Simulation summary

Bi₃GaAl₂Rb₃H₃ in R3, uniaxial strain ε = +2% along [11̄00] / HSE (remark: without LO-TO splitting) / maximum zone-center phonon frequency (no LO-TO splitting) 1605 cm^-1
YBaF₅ in P4/mmm, (001) plane strained biaxially by -2.25%, remaining dimensions unchanged / r2SCAN+D3(BJ) / static k value 10
Mg₃SSe₂ in Immm / evGW0@PBEsol / calculated Eg^dir 3.211 eV
W4Ag in I4/m / r²SCAN / atomic volume 16 Å3/atom
ZnMg₃Se₄ in R3̄m / HSE / atomic volume 20 Å3/atom
Ag3Sb in Pmmn, +2.25% biaxial strain in the (010) plane / r2SCAN+SOC / mean density of states in a window of roughly ±0.2 eV centred on EF 0.187 states/eV per atom / strain energy 6.198 meV per atom / mean biaxial stress (tension positive) 2.270 GPa
nickel(II) orthosilicate in Fd3̄m, +3% equibiaxial strain in (111) / r2SCAN0 / calculated energy band gap 6.0 eV
Mg₂Cd₃Se₅ in R3m, +2.4% shear, axes [11̄00] and [112̄0] / GGA-PBEsol / calculated energy band gap 0.9 eV
Mg₃Te₂S in Cc, +1.5% equibiaxial strain in (001) / rSCAN / calculated energy band gap 2.7 eV
Zn₃HgCdS₅ in R3m / GGA-PBEsol / directionally averaged hole effective mass (harmonic mean) 0.372 mₑ / shear modulus (VRH average) 24.72 GPa / modulus of elasticity (Hill average) 66.27 GPa / elastic tensor component C11 99.30 GPa / elastic tensor component C12 52.47 GPa
trigonal selenium, (101̄0) plane strained biaxially by -3%, remaining dimensions unchanged / r2SCAN+D4 / calculated energy band gap 1.1 eV [measured: unstrained Se (hexagonal, P3121): band gap 1.74 eV (300 K)]
Ba2Pt2SnSbGe4 in Amm2 / PET-OMat-S (machine-learned potential) (remark: without LO-TO splitting) / maximum zone-center phonon frequency (no LO-TO splitting) 211 cm^-1
Pt₂NbMg in P4/mmm / GGA-PBEsol / incompressibility 178 GPa
titanium monophosphide in R3m / GGA-PBEsol / mean density of states in a window of roughly ±0.2 eV centred on EF 0.342 states/eV per atom / Fermi velocity averaged over the Fermi surface 2.792 10⁵ m/s / free-carrier plasma energy averaged over all directions 2.068 eV / in-plane Drude plasma frequency 2.273 eV / direction-averaged ρλ 34.03 10⁻¹⁶ Ω m² / resistivity–mean free path product in the basal plane 28.36 10⁻¹⁶ Ω m²
RuAgYbSi₂ in F222 / optB88-vdW (remark: doubtful: it includes the strain energy of another functional's geometry) / excess enthalpy over a mechanical mixture of I4/mmm YbRu₂Si₂ and I4/mmm YbAg₂Si₂ 123.8 meV per atom
BaSr3Mg2As4 in Cm, -0.75% uniaxial strain along [001] / TASK / calculated Eg^dir 2.392 eV
B2 AlPd, +2.4% equibiaxial strain in (001) / GGA-PBEsol (remark: doubtful: the k-mesh, or the interpolation on it, may be too coarse) / min. optical phonon freq. at Γ (imag. as negative) 223.8 cm^-1
Lu3ScHf2C4 in C2 / GGA-PBEsol / speed of sound (longitudinal, polycrystalline) 5.023 km s⁻¹ / transverse elastic wave velocity in the polycrystal 3.044 km s⁻¹ / Debye characteristic temperature from elastic data 398.0 K
rock-salt yttrium antimonide / r²SCAN / a-axis lattice constant 6.209 Å / crystallographic density Dx 5.847 g/cm^3 / mean NN distance 3.104 Å / average nearest-neighbor distance around Y (CN = 6) 3.104 Å [measured: a = 6.163 Å (rock salt, powder XRD refinement), density 5.97 g/cm³ (cubic)]
TiNi2Al3 in P4/mmm / OFR2 / atomic volume 13 Å3/atom
Nb₂ZrHfSi₂ in I4mm / DFT-LDA / atomic volume 17 Å3/atom
Ti₄GeC₂S in P6̄m2 / GGA-PBEsol / mean density of states in a window of roughly ±0.2 eV centred on EF 0.372 states/eV per atom / shear modulus (VRH average) 129.8 GPa / modulus of elasticity (Hill average) 313.2 GPa / elastic tensor component C11 329.3 GPa / elastic tensor component C12 92.46 GPa / elastic tensor component C13 104.6 GPa
Lu3C2 in P-3m1, on the lattice of Y3C2 / GGA-PBEsol (remark: doubtful) / electron-phonon resistivity at 300 K 65 μΩ cm
CuLiSe in P6̄m2 / vdW-DF / E_f -0.6 eV per atom